LDA run on orthorhombic TaVO5 [Pmc2_1] (remark: doubtful: it includes the strain energy of another functional's geometry) finished: formation energy = -2.78 eV/atom
SevenNet-0 (machine-learned potential) run on monoclinic Ag11CuSn4 [Pm], -2% biaxial strain in the (001) plane finished: energy relative to the unstrained cell = 2.555 meV/atom, mean in-plane stress, positive in tension = -1.029 GPa
PBE run on cubic Fe3PdN [Pm-3m] finished: bulk modulus = 197 GPa
PBEsol run on cubic lanthanum arsenide [F-43m] finished: shear modulus (Hill average) = 2.41 GPa, Young's modulus (Hill average) = 7.09 GPa, energy relative to the rocksalt structure = 570.5 meV/atom
PBE run on cubic Sr2HfSnO6 [Fm-3m], at 6 GPa finished: mean electron effective mass = 0.35 m_e
PBEsol run on orthorhombic CdIn [Pmmn], -4.5% biaxial strain in the (001) plane finished: density of states within about 0.2 eV of the Fermi level = 0.412 states/eV per atom, mean in-plane stress, positive in tension = -0.995 GPa
r²SCAN run on tetragonal CsLiCoF4 [P4/mmm], at 1.5 GPa finished: volume = 15.5 Å³/atom
SevenNet-0 (machine-learned potential) run on rhombohedral Na6PBi [R-3m] finished: volume = 25.3 Å³/atom
r²SCAN run on tetragonal K3NbO8 [I-42m], +3.6% biaxial strain in the (100) plane, other dimensions held finished: energy relative to the unstrained cell = 7.936 meV/atom, mean in-plane stress, positive in tension = 2.537 GPa
PBE run on tetragonal Ba2ZrTiO6 [P4mm] finished: volume = 14.2 Å³/atom
PET-OMat-S (machine-learned potential) run on orthorhombic Co3NiSi8 [Pmmm], +4.5% uniaxial strain along [100] finished: volume = 13.1 Å³/atom
PET-OMAD-S (machine-learned potential) run on monoclinic Al2B3N4Sb [Cm] finished: formation energy = -0.56 eV/atom
HSE06@PBE run on Ba2ZrPbO6 [Fm-3m] finished: calculated smallest direct gap = 4.139 eV
PBE+D3(BJ) run on MoCrO5S [Pm], -1% biaxial strain in the (001) plane finished: volume = 16.9 Å³/atom
LDA run on trigonal cadmium sulphide [P3m1] finished: mean electron effective mass = 0.11 m_e; vs experimental value: CdS (wurtzite, P63mc): electron mass 0.21 m_e (300 K)
PBEsol run on trigonal ordered Ge0.625Si0.375 [P3m1], -0.8% uniaxial strain along [11-20] (remark: without LO-TO splitting) finished: highest zone-center phonon frequency = 475 cm-1
PBEsol run on diamond cubic Si [Fd-3m] finished: volume = 20.0 Å³/atom; vs experimental value: volume 20.02 Å³/atom (300 K, diffraction)
PBE run on SrAg2ZrSe4 [Cmm2] finished: mean electron effective mass = 0.35 m_e
SevenNet-0+D3(BJ) (machine-learned potential) run on Be5ZnO6 [Cm], -1% biaxial strain in the (001) plane finished: volume = 7.5 Å³/atom
PBE run on K2SnBr6 [Fm-3m], at 2 GPa finished: mean electron effective mass = 0.26 m_e
PBE+U run on double perovskite Ca2FeReO6 finished: volume = 12.1 Å³/atom
PET-MAD-S 1.6 (machine-learned potential) run on hexagonal gallium arsenide [P6_3/mmc] finished: elastic Debye temperature = 189.3 K; vs experimental value: GaAs (F-43m): Debye temperature 360 K (effective value at 300 K)
LDA run on monoclinic PtPd2NiSi4 [Pm] finished: volume = 13.8 Å³/atom
PBEsol run on Pt10HgPbSi2 [Pmmm], -0.5% biaxial strain in the (100) plane finished: lattice constant a = 3.981 Å, lattice constant b = 7.125 Å, lattice constant c = 7.870 Å, density = 17.96 g/cm³, mean distance to the nearest neighbour = 2.539 Å, shortest distance from Pt to its first shell of neighbours = 2.426 Å